Er5Ni3Al3Ge4 (Pmmn): calculated and measured properties

Volume: lab: 18.06 Å³/atom (295 K, diffraction) | calculated: r2SCAN meta-GGA 17.95 Å³/atom